Calculated properties

| Compound | Space group | Case | Method | Result | experiment |
|---|---|---|---|---|---|
| GeSiCSn | P6_3mc, #186 | gallium atom occupying a germanium lattice site (GaGe), 1 out of 8 | r2SCAN | lattice constant a 3.706 Å; cell length c 12.42 Å; ⟨d⟩ from the doped site to its 4 NNs 2.396 Å; per-atom volume change ΔV/V_0 -0.040 % | - |
| ZrTi5N6 | C2/m, #12 | - | PBEsol | lattice constant a 13.19 Å; unit-cell edge length b 3.020 Å; cell length c 6.045 Å; crystal density 5.873 g/cm³; nearest-neighbor distance averaged over all atoms 2.085 Å; conventional-cell β 103.3 ° | - |
| PbSn4Te5 | I4/mmm, #139 | - | PBE | lattice constant a 4.549 Å; cell length c 32.18 Å; crystal density 6.584 g/cm³; nearest-neighbor distance averaged over all atoms 3.190 Å; shortest nearest-neighbor distance 3.176 Å | - |
| TaMoS2Te2 | P-6m2, #187 | - | PBE+D3(BJ) | lattice constant a 3.281 Å; cell length c 13.26 Å | - |
| bcc Fe | Im-3m | - | PBE | lattice constant a 2.831 Å; crystal density 8.173 g/cm³; nearest-neighbor distance averaged over all atoms 2.452 Å; mean nearest-neighbour (NN) distance of iron for a coordination number of 8 2.452 Å | a = 2.866 Å (bcc, ferrite phase in carbon steel), density 7.87 g/cm³ (α) |
| Pt2SSe2Te | Pm | Sb substituting for Te, 1 in 4 | PBE+D3(BJ) | lattice constant a 4.909 Å; unit-cell edge length b 3.790 Å; cell length c 6.560 Å; ⟨d⟩ from the doped site to its 3 NNs 2.666 Å; per-atom volume change ΔV/V_0 -0.410 % | - |
| WMoCuAl5 | P4/mmm, #123 | nickel atom occupying a copper lattice site (NiCu), 1 out of 4 | PBE | lattice constant a 3.784 Å; cell length c 8.252 Å; ⟨d⟩ from the doped site to its 12 NNs 2.698 Å; per-atom volume change ΔV/V_0 -0.269 % | - |
| YSc2InN4 | I-4m2, #119 | zinc atom occupying an indium lattice site (ZnIn), 1 out of 4 | PBE | lattice constant a 4.655 Å; cell length c 9.343 Å; ⟨d⟩ from the doped site to its 6 NNs 2.368 Å; per-atom volume change ΔV/V_0 -0.926 % | - |
| ordered Ga0.5Al2.5N2As | P3m1, #156 | silicon atom occupying a nitrogen lattice site (SiN) (site 1 of 4), 1 out of 16 | PBE | lattice constant a 3.440 Å; cell length c 17.40 Å; ⟨d⟩ from the doped site to its 4 NNs 2.284 Å; per-atom volume change ΔV/V_0 3.469 % | - |
| W3Ge2Si4 | Fmm2, #42 | - | PBEsol | lattice constant a 4.578 Å; unit-cell edge length b 13.73 Å; cell length c 7.934 Å | - |
| δ-Pd2Al3 | - | - | PBE | lattice constant a 4.241 Å; cell length c 5.218 Å; crystal density 6.004 g/cm³; nearest-neighbor distance averaged over all atoms 2.551 Å; shortest nearest-neighbor distance 2.544 Å | a = 4.219, c = 5.161 Å (D5_13), density 6.132 g/cm³ (X-ray) |
| Cd3SSe2 | Cmc2_1, #36 | - | PBE | lattice constant a 4.323 Å; unit-cell edge length b 22.49 Å; cell length c 7.046 Å; crystal density 5.113 g/cm³; nearest-neighbor distance averaged over all atoms 2.625 Å; shortest nearest-neighbor distance 2.572 Å | - |
| ordered Hg0.5Zn0.5S | P3m1, #156 | phosphorus atom occupying a sulfur lattice site (PS) (site 1 of 6), 1 out of 18 | r2SCAN | lattice constant a 3.965 Å; cell length c 19.91 Å; ⟨d⟩ from the doped site to its 4 NNs 2.398 Å; per-atom volume change ΔV/V_0 -0.062 % | - |
| BaPbTi2O6 | I4mm | - | PBE | lattice constant a 5.503 Å; cell length c 9.284 Å | - |
| ordered PbZr0.5Ti0.5O3 | Pmm2, #25 | indium atom occupying a lead lattice site (InPb), 1 out of 6 | PBE | lattice constant a 4.008 Å; unit-cell edge length b 7.927 Å; cell length c 4.554 Å; ⟨d⟩ from the doped site to its 4 NNs 2.322 Å; per-atom volume change ΔV/V_0 0.331 % | - |
| sinoite (Si2N2O) | - | - | LDA | lattice constant a 8.859 Å; unit-cell edge length b 5.482 Å; cell length c 4.833 Å; crystal density 2.835 g/cm³; nearest-neighbor distance averaged over all atoms 1.657 Å; mean nearest-neighbour (NN) distance of silicon for a coordination number of 4 1.693 Å | a = 8.843, b = 5.473, c = 4.835 Å (on the paper's own axes), density 2.84 g/cm³ (sinoite, calculated from X-ray cell) |